Simulation summary

crystal; symmetry; functional; result; measured
tetragonal Ni3P; -; PBE+D3; "elastic stiffness c33 298 GPa; elastic stiffness c44 69.3 GPa; elastic stiffness c66 87.1 GPa"; -
Ba6Ge25; P4132; r2SCAN+D3; "longitudinal wave velocity vl 3.83 km/s; shear wave velocity 2.19 km/s; Debye characteristic temperature 248 K"; Debye temperature = 250 K (type-IX clathrate, calorimetric, heat capacity)
Li2GeO3; Cmc21; r2SCAN+rVV10; volume 10.4 Å³ per atom; volume = 10.66 Å³/atom (diffraction)
zinc-blende InSb; F-43m; DFT (PBE); bulk modulus B 37 GPa; bulk modulus = 46.9 GPa
stibnite Sb2S3; Pnma; AM05; volume 24.7 Å³ per atom; volume = 24.37 Å³/atom (diffraction)
Cu2O(SO4); C2/m; vdW-DF-cx; Cu spin moment 0.49 μB; ordered moment = 0.86 μB (monoclinic dolerophanite, for Cu, 1.5 K, neutron powder diffraction)
pyrite-type MnTe2; -; vdW-DF-cx; a 6.454 Å; a = 6.957 Å (cubic)
Tl4Nb2S11; P-1; hybrid DFT (HSE06); computed smallest direct gap 2.11 eV; -